Calculated properties

Crystal, Space group, Case, Method, Remark, Result, observed
NbTi2C2N, "P3m1, #156", with the lattice vectors of HfTi2C2N, r²SCAN, -, DOS near EF (about ±0.2 eV) 0.326 states/eV per atom; directionally averaged bare plasma frequency 4.852 eV; ωp (basal plane) 5.325 eV; c-axis Drude plasma frequency 3.730 eV; directionally averaged resistivity–mean free path product 12.39 10⁻¹⁶ Ω m²; ρλ perpendicular to the c-axis 10.67 10⁻¹⁶ Ω m², -
AgF2H, "P6_3/mmc, #194", +1.5% shear deformation between [1-100] and [0001], MACE-MPA-0 (machine-learned potential), -, strain-induced change in total energy -0.010 meV atom⁻¹; shear stress -0.015 GPa, -
rutile GeO2, P42/mnm, +1% uniaxial strain along [001], r²SCAN, -, strain-induced change in total energy 1.232 meV atom⁻¹; uniaxial stress σ (positive in tension) 4.443 GPa, -
ScVO2Br2, "Pmm2, #25", -, optB88-vdW, -, DOS near EF (about ±0.4 eV) 0.434 states/eV per atom; spin polarisation of the electronic states near the Fermi level 99.99 %; highest spin magnetic moment among all atomic sites 1.846 μB, -
FeSi, "Pm-3m, #221", at a pressure of 3 GPa, r²SCAN, -, a 2.719 Å; ρ_calc 6.937 g/cm^3; average nearest-neighbor distance ⟨dNN⟩ 2.354 Å; shortest Fe–X distance (X in the first shell) 2.354 Å; largest Fe–ligand distance in the first coordination shell 2.354 Å; volumetric change -1.090 %, "FeSi (P213) at ambient pressure: density 6.1 g/cm³; FeSi (Pm-3m): a = 2.77 Å (film, X-ray diffraction)"
BePbCd2S4, "I-42m, #121", -, GGA-PBEsol, -, average electron effective mass 0.49 m0, -
Rh3Ir, "Pm-3m, #221", uniaxial strain ∥ [001]: -1.5%, SCAN, -, DOS near EF (about ±0.2 eV) 1.163 states/eV per atom; mean Fermi speed 5.359 10⁵ m/s, -
In2Al3As5, "I-4m2, #119", -, r²SCAN, -, mean atomic volume 25.0 Å^3/atom, -
Cs2MoCl4Br2, "I4/mmm, #139", -, r²SCAN, -, lowest Γ-point phonon frequency excluding acoustic modes (imaginary reported as negative) 37.05 cm⁻¹, -
ScPdPtSn, "F-43m, #216", -, optB86b-vdW, -, mean atomic volume 17.6 Å^3/atom, -
Ba2RuRhPb2, "P-4m2, #115", -, AM05+SOC, -, DOS near EF (about ±0.2 eV) 0.784 states/eV per atom, -
Pb3MgSe2Te2, "R3m, #160", -, r²SCAN, -, lowest Γ-point phonon frequency excluding acoustic modes (imaginary reported as negative) 35.54 cm⁻¹, -
PtLi2Cu4, "I4/mmm, #139", -, vdW-DF-cx, -, DOS near EF (about ±0.2 eV) 0.260 states/eV per atom, -
SiSe2, I-42d, at 6 GPa, DD-RSH-CAM, -, computed smallest valence-to-conduction band gap at the same k-point 2.666 eV, -
K5LiO2Po, "P4/mmm, #123", -, r²SCAN, without LO-TO splitting, highest optical phonon frequency at Γ 796 cm⁻¹, -
MgLa2TlN, "P4/mmm, #123", -, r2SCAN+D3(BJ)-ATM+SOC, -, DOS near EF (about ±0.4 eV) 0.369 states/eV per atom, -